At the GGA-PBEsol level, Fe8Al2Si (100) [C2/m] (15.0 Å film) shows a net magnetization of 1.3 Bohr magnetons per atom. According to LDA, a neutral oxygen vacancy (VO) (site 1 of 4) in Cu2ZnO4 [R3m] (28-atom cell) has a DOS near EF (about ±0.4 eV) of 0.620 states/eV per atom. According to r²SCAN, Co2Ag (10-10) [P-3m1] (4.5 Å film) has an average nearest-neighbour interatomic distance of 2.443 Å, a geometric slab thickness excluding atomic radii of 2.934 Å and a shortest interatomic distance d_min of 2.336 Å. At the HSE level, a tantalum-for-titanium substitution (TaTi) (3-fold site) in Ti8C5 [R-3m] (1 in 16) shows a DOS near EF (about ±0.4 eV) of 0.306 states/eV per atom. At the r2SCAN-L level, ZrTaSe2Te2 [P-3m1] shows a DOS near EF (about ±0.4 eV) of 0.394 states/eV per atom. According to HSE, Cu2SiS3 (010) [Fdd2] (16.5 Å film) has an average nearest-neighbour interatomic distance of 2.166 Å, a geometric slab thickness excluding atomic radii of 15.52 Å and a shortest interatomic distance d_min of 2.060 Å. Experiment gives Ti2AlC (P63/mmc) a = 3.04, c = 13.6 Å (powder, XRD). According to GGA-PBEsol, Ti2AlC MAX phase [P63/mmc] has a length of lattice vector a of 3.037 Å and a unit cell dimension c of 13.64 Å. According to r²SCAN, NdScGe [I4/mmm] has a DOS near EF (about ±0.2 eV) of 0.903 states/eV per atom, a spin polarization near the Fermi level of 79.73 % and a maximum local spin moment of 3.053 Bohr magnetons. At the r2SCAN+SOC level, Hf2NbTi2C5 [R-3m] shows a DOS near EF (about ±0.4 eV) of 0.207 states/eV per atom. At the HSE level, a neutral tantalum vacancy (VTa) in Mg4Ta3TiN8 [R-3m] (32-atom cell, from the pure elements) (remark: doubtful: it includes the strain energy of another functional's geometry) shows an energy of formation of 4.2 eV. At the HISS level, a (100)-oriented film of Zr3Ta2C5 (about 14 Å thick ({211} on the underlying cubic axes), with Al for the outermost Ta) shows a work function of 5.2 eV. According to WC, FeSi2 (110) [Fm-3m] (7.6 Å film) (remark: doubtful: it includes the strain energy of another functional's geometry) has a surface energy per unit area of 1.7 J/m^2. At the r²SCAN level, the (110) surface of HfTiAg2 [P4mm] (9.4 Å film) shows an average nearest-neighbour interatomic distance of 2.756 Å, a geometric slab thickness excluding atomic radii of 7.256 Å and a shortest interatomic distance d_min of 2.644 Å. At the r²SCAN level, Zr2AuGe2 (100) [P4/mbm] (6.8 Å film) shows a surface energy per unit area of 1.6 J/m^2. According to GGA-PBEsol, Ba2Au4GaGe3 [P-4m2] has a DOS near EF (about ±0.4 eV) of 0.471 states/eV per atom. At the GGA-PBEsol level, Ti3VAl2N2 (11-20) [P3m1] (4.4 Å film) shows a DOS near EF (about ±0.2 eV) of 0.578 states/eV per atom. According to HSE, S substituting for O in Li8TaO6 [R-3] (4.17% S) (remark: doubtful: the cell isn't fully relaxed) has a DOS near EF (about ±0.4 eV) of 0.077 states/eV per atom. At the PET-OMat-S (machine-learned potential) level, B5PAs3Sb [R3m] shows a second-order elastic constant C44 of 101.5 GPa, a polycrystalline Poisson's ratio ν (Hill average) of 0.159, a HV (empirical estimate) of 16.57 GPa, a longitudinal sound velocity vl (polycrystalline) of 7.373 km s⁻¹, a transverse elastic wave velocity in the polycrystal of 4.696 km s⁻¹ and a Debye characteristic temperature from elastic data of 631.7 K. According to GGA-PBEsol, Ni4Co8PdPt3 [P3m1] has a net magnetization of 1.1 Bohr magnetons per atom. At the r2SCAN+SOC level, a neutral scandium vacancy (VSc) (site 1 of 4) in ordered Sc3.5Ga1.5N [Cmmm] (24-atom cell) shows a DOS near EF (about ±0.4 eV) of 0.489 states/eV per atom. According to r²SCAN, a neutral Zr-on-Sc antisite in ScHf3Zr2 [P-62m] (48-atom cell) has a DOS near EF (about ±0.4 eV) of 0.798 states/eV per atom. At the HSE level, GaBNP (11-20) [P3m1] (4.8 Å film) shows an electron affinity (EA) of 3.8 eV. According to OFR2, Ag8In3 (100) [C2/m] (9.0 Å film) (remark: doubtful: it includes the strain energy of another functional's geometry) has a surface energy per unit area of 1.0 J/m^2. At the r²SCAN level, TaPt12Al3 [P4/mmm] shows a length of lattice vector a of 3.918 Å and a unit cell dimension c of 15.60 Å.